Simulation summary

crystal	space group	case	measured	theory	remark	result
Ce2NOCl	P3m1	-	-	SevenNet-l3i5 (machine-learned potential)	-	bulk modulus 73 GPa
C6N6O3	P21	at 6 GPa	C6N6O3 (P21): a = 6.093, b = 7.504, c = 9.297 Å (293 K, on the paper's own axes)	r2SCAN+D3(BJ)	-	lattice constant a 4.997 Å; lattice constant b 7.617 Å; lattice constant c 8.260 Å; density 2.213 g/cm³; mean distance to the nearest neighbour 1.253 Å; shortest distance from N to its first shell of neighbours 1.149 Å
K2NiF4-type Ca2GeO4	I4/mmm	+1.5% uniaxial strain along [110]	-	PBEsol	-	energy relative to the unstrained cell 1.663 meV/atom; uniaxial stress, positive in tension 3.035 GPa
ScInCS	P2/m	-	-	PET-MAD-S 1.6 (machine-learned potential)	-	lowest optical phonon at the zone centre (negative if imaginary) 112.2 cm⁻¹
InAlB2P4	P3m1	(0001) plane strained biaxially by -3%	-	HSE06	-	density of states within about 0.2 eV of the Fermi level 0.093 states/eV per atom
VSe	Pnma	-	-	LDA	-	density of states within about 0.4 eV of the Fermi level 0.871 states/eV per atom
LaFe2Zn2C	P4/mmm	-	-	PBEsol+DMFT	-	largest lasting moment of a d shell in the paramagnet 0.765 μB; largest instantaneous moment of a d shell 1.929 μB; mass enhancement of the quasiparticles 1.817
Cu-Sn compound Cu5Sn	R32	strained +2.25% in shear between [1-100] and [0001]	-	SCAN+rVV10	-	density of states within about 0.2 eV of the Fermi level 0.276 states/eV per atom
hafnium zirconium oxide (Hf3ZrO8)	Cc	-	-	HSE06	-	density 10.66 g/cm³; mean distance to the nearest neighbour 2.125 Å; lattice constant a 6.614 Å; lattice constant b 11.03 Å; lattice constant c 7.243 Å; β of the conventional cell 117.2 °
Rh-Mn compound Rh5Mn	P-3m1	-	-	optPBE-vdW	doubtful	formation energy 0.0 eV per atom
V2ZrPd4Ge2Si2	Immm	cell parameters taken from Hf2ZrPd4Ge2Si2	-	HSE06	-	computed band gap 0.0 eV
RuCoNi2	Imm2	-0.75% uniaxial strain along [001]	-	PET-OMat-S (machine-learned potential)	-	energy relative to the unstrained cell 0.553 meV/atom; uniaxial stress, positive in tension -1.958 GPa
USeAs	P4/nmm	-	ordered moment = 1.36 μB (for U, neutron diffraction)	WC	-	density of states within about 0.2 eV of the Fermi level 1.908 states/eV per atom; spin polarisation near the Fermi level 82.11 %; largest spin moment on one atom 2.039 μB
Ge7S2SeTe4	R3m	(0001) plane strained biaxially by +1.6%	-	OFR2	-	computed band gap 0.5 eV
MgCdSnPbS4	I-4	-	-	PBEsol	-	formation energy -0.6 eV per atom
Si2CN4	Aea2	[010] axis strained uniaxially by -0.5%	-	HSE06	-	computed band gap 5.8 eV
yttrium scandium indium nitride (YSc2InN4)	Pmmm	-	-	optB88-vdW	-	lowest optical phonon at the zone centre (negative if imaginary) 65.83 cm⁻¹
magnesium tungsten nitride (Mg3WN4)	C2/m	-	-	HSE06+BSE	-	binding energy of the lowest direct exciton 0.685 eV; energy of the lowest bright exciton 3.219 eV; refractive index at 589 nm with excitons 2.446
NaGaSb	C2/m	-	-	PET-OMat-S (machine-learned potential)	without LO-TO splitting	highest zone-center phonon frequency 210 cm⁻¹
Sc-Rh-Pd compound Sc5RhPd4	P4/mmm	(100) plane strained biaxially by +2%	-	PBEsol	-	density of states within about 0.2 eV of the Fermi level 0.661 states/eV per atom; mean in-plane stress, positive in tension 3.578 GPa
Pb4Fe3O8F	P4/mmm	at p = 3 GPa	-	AM05	-	net magnetic moment 0.8 μB per atom
OsTlBr6	R-3m	+1.5% uniaxial strain along [11-20], other dimensions held	-	SevenNet-0 (machine-learned potential)	-	energy relative to the unstrained cell 0.156 meV/atom; uniaxial stress, positive in tension 0.091 GPa
strontium rhenium fluoride (SrReF6)	R-3	-	-	PBEsol	-	computed band gap 1.6 eV
CdZn2HgSe3Te	Cc	-	-	vdW-DF-C09	doubtful: it includes the strain energy of another functional's geometry	energy relative to the Cm order with 67% unlike pairs 7.269 meV/atom